Computed values

| crystal | space group | system | method | remark | result | experiment |
|---|---|---|---|---|---|---|
| K2Tl3InBr6 | C2 | (001) plane strained biaxially by +1% | B3PW91 | - | computed band gap 3.69 eV | - |
| ordered HgS0.25Se0.25Te0.5 | I-42m | - | Stillinger-Weber (force field) | - | elastic constant C44 20.96 GPa; Poisson's ratio (Hill average) 0.348; longitudinal speed of sound in a polycrystal 2.965 km/s; transverse speed of sound in a polycrystal 1.432 km/s; elastic Debye temperature 154.2 K | - |
| zinc(II) selenide (ZnSe) | P63/mmc | - | r2SCAN | - | volume 19.0 Å³ per atom | ZnSe (F-43m): volume = 22.76 Å³/atom (diffraction) |
| AgAu5Cd2 | I4/mmm | using the AgAu5In2 cell parameters | PET-MAD-S 1.6 (machine-learned potential) | without LO-TO splitting | top optical phonon 145 cm⁻¹ | - |
| zinc metatitanate (ZnTiO3) | Pnma | - | HSE06+BSE | - | refractive index at 589 nm with excitons 2.608 | - |
| ordered Mg0.25Zn0.75O | P-43m | ε_[001] = -3%, uniaxial | PBEsol | - | computed band gap 1.22 eV | Mg0.25Zn0.75O (alloy, P63mc): band gap = 3.83 eV (film, optical absorption) |
| CSi3 | R-3m | - | r2SCAN | - | density of states within about 0.2 eV of the Fermi level 0.173 states/eV per atom | - |
| Na2LiSb | F-43m | - | PBEsol | - | hole mass (harmonic mean over directions) 0.222 m_e; shear modulus (Hill average) 13.83 GPa; Young's modulus (Hill average) 35.23 GPa; elastic constant C11 35.88 GPa; elastic constant C12 21.00 GPa | - |
| TeAsBr | P63mc | - | rVV10 | - | hole mass (harmonic mean over directions) 0.503 m_e; shear modulus (Hill average) 16.98 GPa; Young's modulus (Hill average) 43.11 GPa; elastic constant C11 64.66 GPa; elastic constant C12 23.08 GPa | - |
| TiNbWAl | P4mm | at 7.5 GPa | HSE06 | - | volume 15.7 Å³ per atom | - |
| Sr2CdI6 | P-31m | - | HSE06+D3 | without LO-TO splitting | top optical phonon 137 cm⁻¹ | - |
| CaAl2C2 | P-3m1 | -3.6% equibiaxial strain in (0001), other strain components zero | r2SCAN | - | mean distance to the nearest neighbour 2.115 Å; shortest distance from Ca to its first shell of neighbours 2.635 Å; longest distance from Ca to its first shell of neighbours 2.984 Å | - |